When triclinic Zn2Hf3Ta2O13 (space group P1) (treated as non-magnetic) is calculated with HSE, the ΔHf is -2.9 eV atom⁻¹.

We ran GGA-PBE on tetragonal NiHfN (space group P4/nmm) and found that its ΔHf is -1.1 eV atom⁻¹.

When trigonal Cs2NaLuCl6 (space group P-3m1) is calculated with r2SCAN+rVV10, the ΔHf is -2.5 eV atom⁻¹. Experimentally, Cs2NaLuCl6 (ideal cryolite (elpasolite), cubic, Fm-3m) has a formation enthalpy of -2390 kJ/mol (single crystal, 298 K, solution calorimetry with thermochemical cycle).

We ran GGA-PBE on monoclinic NdCu2O4 (space group C2/c) and found that its ΔHf is -1.6 eV atom⁻¹.

We ran r²SCAN on cubic SiO2 (silicon dioxide) (space group F-43m) and found that its ΔHf is -2.9 eV atom⁻¹. In the lab, SiO2 (low-temperature quartz, P3121) shows a formation enthalpy of -911.5 kJ/mol (298 K).

We ran r²SCAN on tetragonal YbPt2Si2 (space group P4/nmm) and found that its ΔHf is -1.1 eV atom⁻¹.

When hexagonal Ta2WC (space group P6_3/mmc) is calculated with GGA-PBE, the ΔHf is -0.2 eV atom⁻¹.

We ran r2SCAN+U on monoclinic NaYNiRuO6 (space group Pc) and found that its ΔHf is -2.0 eV atom⁻¹.

We ran r2SCAN+U on monoclinic Tl4Ti3F13 (space group C2) and found that its ΔHf is -3.0 eV atom⁻¹.

We ran GGA-PBE on TaCoB (space group P-62m) (no spin) and found that its ΔHf is -0.6 eV atom⁻¹.

When hexagonal NaBeN (space group P6_3/mmc) is calculated with r2SCAN+rVV10, the ΔHf is -0.7 eV atom⁻¹.

We ran r²SCAN on Tl5Se2Br (space group I4/mcm) and found that its ΔHf is -0.6 eV atom⁻¹. Measurements on Tl5Se2Br (I4/mcm) find a formation enthalpy of -384.3 kJ/mol, or -0.4979 eV/atom (298 K, EMF).

When triclinic CuZn3BS5 (space group P1) is calculated with HSEsol, the ΔHf is -0.8 eV atom⁻¹.

We ran r²SCAN on orthorhombic NaRhAs (space group Cmcm) and found that its ΔHf is -0.5 eV atom⁻¹.

When tetragonal TaReN (space group P4/nmm) is calculated with r²SCAN, the ΔHf is -0.8 eV atom⁻¹.

We ran rev-vdW-DF2 on rhombohedral PdGeI6 (space group R-3) and found that its ΔHf is -0.2 eV atom⁻¹.

When tetragonal NaMoReO6 (space group P4/nmm) is calculated with GGA-PBE, the ΔHf is -1.9 eV atom⁻¹.

We ran GGA-PBE on monoclinic Na3CuF6 (space group P2_1/c) and found that its ΔHf is -2.3 eV atom⁻¹.

When orthorhombic Cr2N (dichromium nitride) (space group Pnnm) (treated as non-magnetic) is calculated with GGA-PBE, the ΔHf is -0.4 eV atom⁻¹. Experimentally, Cr2N (P-31m) has a formation enthalpy of -25.2 kcal/mol (298 K).

When cubic TlCu3O4 (space group Fm-3m) is calculated with r2SCAN+rVV10, the ΔHf is -0.7 eV atom⁻¹.

When tetragonal Cs2Mg5Pb3 (space group P4/nmm) is calculated with r²SCAN, the ΔHf is -0.2 eV atom⁻¹.

We ran GGA-PBE on CuFeS4 (space group P21/c) and found that its ΔHf is -0.3 eV atom⁻¹.

When tetragonal NaCu2AuO4 (space group P4_2/mmc) is calculated with r²SCAN, the ΔHf is -0.8 eV atom⁻¹.

We ran r2SCAN+U on Sr2MnWO6 (space group I4/m) and found that its ΔHf is -2.8 eV atom⁻¹.